YTi2Si2 [P-3m1, No. 164] by PET-OMat-S (machine-learned potential) (remark: without LO-TO splitting) -> ω_max(Γ) 336 cm^-1
Sb2AsPSe8, 2D slab by r2SCAN+D4 -> electron affinity χ 4.71 eV
Sr3Ge2As4 [P21/c], +2% biaxial strain in the (001) plane by GGA-PBEsol -> first-shell Sr bond distance (max.) 3.730 angstrom, strain perpendicular to the (001) plane -1.746 %
ordered Ga0.75Al0.25As [Pm, No. 6], +2% biaxial strain in the (001) plane, other dimensions held by GGA-PBEsol -> mean in-plane stress (negative in compression) 3.235 GPa
VOCl [Pmmn, No. 59] by r2SCAN+rVV10 -> magnetic moment per atom 0.67 μB per atom
RuCoNiGe6 [P3m1] by GGA-PBEsol -> electronic DOS in a window of about ±0.2 eV centered on the Fermi energy 0.449 states/eV per atom
K2WO4 [C2/m, No. 12], +1.6% biaxial strain in the (001) plane by GGA-PBEsol -> lattice parameter a 12.52 angstrom, b lattice parameter 6.198 angstrom, unit-cell parameter c 7.512 angstrom, volumetric mass density 4.160 g/cm3, average distance from each atom to its closest neighbor 2.031 angstrom, minimum first-shell distance around O 1.786 angstrom; vs experiment: K2WO4 (C2/m): a = 12.39, b = 6.105, c = 7.56 Å (crystal structure determination, on the paper's own axes); unstrained K2WO4 (monoclinic, C2/m): density = 4.208 g/cm³
domeykite (Cu3As), -2.25% uniaxial strain along [001], other dimensions held by DFT-LDA -> electronic DOS in a window of about ±0.4 eV centered on the Fermi energy 0.238 states/eV per atom, energy difference ΔE with respect to the unstrained lattice 4.221 meV/atom, uniaxial stress σ (positive in tension) -4.346 GPa
MgCd3Zn3O7 [Cm, No. 8] by MACE-MPA-0 (machine-learned potential) -> cell volume per atom 14.1 Å3/atom
ZrGeO4 [P-4m2, No. 115], on the lattice of ZrTiO4 by GGA-PBE -> average distance from each atom to its closest neighbor 1.981 angstrom, average Ge-site bond length (4 nearest neighbors) 1.957 angstrom
LaOBiS2, 2D slab, +2% biaxial strain in its plane by PW91 -> calculated minimum direct band gap 0.967 eV
stannite-type Cu2ZnSiSe4 by MACE-MPA-0 (machine-learned potential) -> formation energy -0.41 eV/atom
spinel MgCr2S4, on the lattice of CdCr2S4 by GGA-PBEsol (remark: without LO-TO splitting) -> ω_max(Γ) 362 cm^-1
SnMgO2, 2D slab by PBE+D3 (remark: doubtful) -> E_vac − E_VBM 3.57 eV
GeSiCSn [R3m, No. 160], +2.4% biaxial strain in the (10-10) plane by GGA-PBE -> lattice parameter a 3.687 angstrom, unit-cell parameter c 39.01 angstrom, volumetric mass density 4.920 g/cm3, average distance from each atom to its closest neighbor 2.192 angstrom, minimum first-shell distance around Si 1.934 angstrom, first-shell Si bond distance (max.) 2.471 angstrom
HgZnSSe [R3m, No. 160] by Stillinger-Weber (force field) -> cell volume per atom 24.0 Å3/atom